At the PBEsol level, FeIn5Zr6 in Immm, no. 71 shows a mass density of 7.995 g/cm3, an avg. NN distance r_NN of 2.955 angstrom, an a of 4.346 angstrom, a b of 8.488 angstrom, a lattice constant c of 13.26 angstrom and an average distance from the In site to its 14 nearest neighbors of 3.250 angstrom.

According to PBEsol+SOC, Ni5Si in Cmmm, no. 65 (AFM, alternating (100) planes) has a magnetization M of 0.0 Bohr magnetons per atom.

According to r²SCAN, CoHf2Si2 in C2/m, no. 12 (+3% (001) biaxial strain) has a mean atomic volume of 16 Å3/atom.

At the RPA@r²SCAN level, PdAuSn in F-43m shows an enthalpy of formation of -0.1 eV atom⁻¹.

At the OFR2 level, AgF6LiV in P312, no. 149 (same cell size and shape as NaLiVF6) shows a DOS within ~0.2 eV of E_F of 0.669 states/eV per atom, a spin polarization near the Fermi level of 100 % and a maximum spin magnetic moment on a single atom of 1.100 Bohr magnetons.

At the HSE06 level, TiRh in P4/mmm (+3% uniaxial strain along [001], other dimensions held) shows an average band velocity magnitude at E_F of 5.715 10⁵ m/s.

At the OFR2 level, Fe3GeO4 in I-42m, no. 121 (under 6 GPa) (remark: not the ground state) shows a DOS within ~0.2 eV of E_F of 0.461 states/eV per atom, a spin polarization near the Fermi level of -99.96 % and a maximum spin magnetic moment on a single atom of 3.612 Bohr magnetons.

In the lab, Bi2O3 (β, tetragonal, P-421c) shows a band gap of 2.58 eV. According to r²SCAN+D3(BJ), bismuth sesquioxide in R3m, no. 160 has a calculated smallest valence-to-conduction band gap at the same k-point of 3.060 eV.

At the TPSS level, L12 InNi3 (+1.8% shear deformation between [110] and [001]) shows a magnetization M of 0.2 Bohr magnetons per atom.

According to HSE06, Cd6FNSiSn in F-43m, no. 216 has a calculated energy band gap of 0.0 eV.

As measured, Mg2Si (Fm-3m) has a volume of 21.34 Å³/atom (diffraction). At the SOGGA level, dimagnesium silicide in Pnma, no. 62 shows a mean atomic volume of 19 Å3/atom.

At the TPSS level, AgH4Rb3 in Imm2, no. 44 (remark: doubtful) shows a m_h* (harmonic average over directions) of 1.262 m_0.